Simulation summary

At the DFT-r2SCAN level, Co2FeSi [Pm-3m] shows a formation energy of -0.36 eV per atom. Measurements on Co2FeSi (Fm-3m) find a formation enthalpy of -154 kJ/mol (powder, 298 K, high-temperature direct synthesis calorimetry).

At the DFT-HSE06 level, zincite (zinc monoxide) shows a theoretical widest gap near the Fermi level of 2.509 eV and a theoretical gap between filled and empty levels of 2.509 eV. As measured, it has a band gap of 3.2 eV (wurtzite).

At the HSEsol level, a (10-10)-oriented film of CuRh$_3$Ti$_2$ (parent-cubic {211} orientation, thickness of about 7 Å, with replacement of the outermost copper by manganese) shows a magnetic moment of 0.33 μB per atom.

At the DFT-PBEsol level, the neutral Ga vacancy (site 1 of 6) in Ga$_6$P$_3$As$_2$Sb [Cm, no. 8] (36-atom supercell, elemental reference states) (remark: doubtful) shows a formation energy of 3.24 eV.

At the MACE-MPA-0 (machine-learned potential) level, ScZrRuCo [P4mm] shows a volume of 16.5 Å³ per atom.

At the DFT-r2SCAN level, BiAg$_3$Rb$_2$CsSb [R3m, no. 160] shows a hole mass (harmonic mean over directions) of 0.624 m_e, a shear modulus (Hill average) of 9.13 GPa, a Young's modulus (Hill average) of 23.50 GPa, an energy of mixing from CsRb2Ag3Bi2 and CsRb2Ag3Sb2 in the R-3m structure of 0.686 meV/atom, a Poisson's ratio (Hill average) of 0.286 and a longitudinal speed of sound in a polycrystal of 2.335 km/s.

At the PET-MAD-S 1.6 (machine-learned potential) level, AlCd$_2$AgS$_4$ [I-42m, no. 121] (remark: without LO-TO splitting) shows a highest zone-center phonon of 427 cm⁻¹.

At the DFT-HSE06 level, C replacing N in Ga$_4$NPAs$_2$ [Pmm2, no. 25] (1 of 4 replaced) shows a density of states within about 0.4 eV of the Fermi level of 0.159 states/eV per atom.

According to DFT-PBEsol, Mn replacing Co in CoCaSi [P4/nmm, no. 129] (1 of 8 replaced) has a density of states within about 0.4 eV of the Fermi level of 0.673 states/eV per atom.

According to PET-OMat-S (machine-learned potential), Hf at a substitutional site in fcc nickel (1 of 27 replaced) has a substitution energy of -1.30 eV.

At the DFT-HSE06 level, the (100) face of PbBrI [Pnma, no. 62] (8.7 Å slab) shows a theoretical band gap of 3.44 eV.

At the DFT (LDA) level, Cu3Al4 [R3m] shows a density of states within about 0.2 eV of the Fermi level of 0.334 states/eV per atom.